Computed values

Crystal; Symmetry; Case; Method; Remark; Result; experiment
tetragonal Hf2NbGa2; P4/mbm, no. 127; -; r2SCAN; -; volume 18.3 Å³/atom; -
monoclinic CH3Br; P21/c, no. 14; -; PET-OMat-S+D3(BJ) (machine-learned potential); -; formation energy -0.29 eV/atom; -
tetragonal CaAg2O4; I41/a, no. 88; -; LAK; doubtful: it includes the strain energy of another functional's geometry; formation energy -1.18 eV/atom; -
rhombohedral CdGaPSe; R3m, no. 160; -; PBEsol; -; volume 23.7 Å³/atom; -
orthorhombic TlTaF8; Amm2, no. 38; -; PBEsol; -; formation energy -2.59 eV/atom; -
cubic hafnium silicate (HfSiO4); F-43m, no. 216; -; AM05; -; volume 23.1 Å³/atom; HfSiO4 (I41/amd): volume 10.73 Å³/atom (diffraction)
AuGe4; Ccce; -; MS-PBEl; doubtful: the k-mesh, or the interpolation on it, may be too coarse; density of states within about 0.2 eV of the Fermi level 0.395 states/eV per atom; -
orthorhombic VFe; Imma, no. 74; -; LDA; -; "density of states within about 0.2 eV of the Fermi level 1.157 states/eV per atom; mean Fermi velocity 2.237 10⁵ m/s; largest spin moment on one atom 0.001 μB"; VFe (Pm-3m): ordered moment 0.9 μB (for Fe, ordered alloy, sublattice average, slight atomic disorder, neutron diffraction)
rhombohedral Ge3Bi2Te6; R3m, no. 160; pressurized to 2 GPa; optPBE-vdW; -; density of states within about 0.4 eV of the Fermi level 0.268 states/eV per atom; -
tetragonal Sr2FeO3Cl; P4/nmm, no. 129; -; optB88-vdW; doubtful: it includes the strain energy of another functional's geometry; formation energy -2.79 eV/atom; -
orthorhombic ordered In0.5Al0.5P0.25As0.75; Cmmm, no. 65; -; LDA; -; density of states within about 0.2 eV of the Fermi level 0.482 states/eV per atom; -
monoclinic SOI2; P21/m, no. 11; -; r²SCAN+D3(BJ); -; "density 4.095 g/cm³; mean distance to the nearest neighbour 2.004 Å; lattice constant a 4.243 Å; lattice constant b 13.18 Å; lattice constant c 4.398 Å; β of the conventional cell 95.30 °"; -
Si2SnGe; C2/m; -; BLYP; doubtful: a label or description may not fit the structure that was computed; density of states within about 0.2 eV of the Fermi level 0.525 states/eV per atom; -
cubic Co7Sn; Fm-3m, no. 225; -; optB86b-vdW; -; net magnetic moment 1.24 μB/atom; -
Mn2Co4AlGe; P4/mmm; -; PBEsol; -; "density 8.249 g/cm³; mean distance to the nearest neighbour 2.437 Å; lattice constant a 3.987 Å; lattice constant c 5.639 Å; mean distance from the Al site to its 8 nearest neighbours 2.450 Å"; -
monoclinic ordered Ga0.4Al0.6P; Cm, no. 8; -; HSE06; -; mean distance from the P site to its 4 nearest neighbours 2.367 Å; -
tetragonal PdN2F14; I4/m, no. 87; ε_biax = +3% in the (001) plane; HSE06+D3; -; strain normal to the (001) plane -3.910 %; -
tetragonal CrMn2AuN; P4/mmm, no. 123; -; r2SCAN; -; net magnetic moment 2.08 μB/atom; -
trigonal Cd3Be5S4Se4; P3m1, no. 156; pressurized to 12 GPa; HSE06; -; calculated band gap 1.39 eV; -
tetragonal yttrium diselenide (YSe2); P4/nmm, no. 129; -; r2SCAN; -; calculated band gap 0.00 eV; -
trigonal U2PN2; P-3m1, no. 164; -; OFR2; -; "density of states within about 0.2 eV of the Fermi level 1.054 states/eV per atom; spin polarisation near the Fermi level 86.39 %; largest spin moment on one atom 1.472 μB"; ordered moment 1.7 μB (for U, 4 K, neutron diffraction)
orthorhombic Ti3MoSi4; Pmmm, no. 47; ε_biax = -3% in the (001) plane; PET-MAD-S 1.6 (machine-learned potential); -; volume 14.0 Å³/atom; -
monoclinic C14H18Ag2Cl4N2; C2/m, no. 12; -; SevenNet-l3i5+D3(BJ) (machine-learned potential); "doubtful: it relaxed to a cell whose proportions differ from the given one's by over 8%; without LO-TO splitting"; highest zone-center phonon frequency 3148 cm-1; -
cubic RhCu; Pm-3m, no. 221; -; optB88-vdW; -; formation energy 0.17 eV/atom; -